## (11$\bar{2}$0) ThAg$_2$ surface [P6/mmm], film 12.0 angstroms in thickness
PET-MAD-S 1.6 (machine-learned potential) results
surface energy γ: 1.30 J m-2

## B3 magnesium oxide
PET-OMat-S (machine-learned potential) results
average volume per atom: 12.3 Å³ per atom
expt.: MgO (Fm-3m): volume = 9.34 Å³/atom (diffraction)

## ordered Hf$_{0.5}$Zr$_{0.5}$S$_2$ [C2/m], sheet, layer count 2
rev-vdW-DF2 results
electron affinity (EA): 5.60 eV

## BeZnSTe [Cm], (010) surface, 5.8 Å film
DFT (PBEsol) results
E$_{vac}$ − E$_{VBM}$: 5.74 eV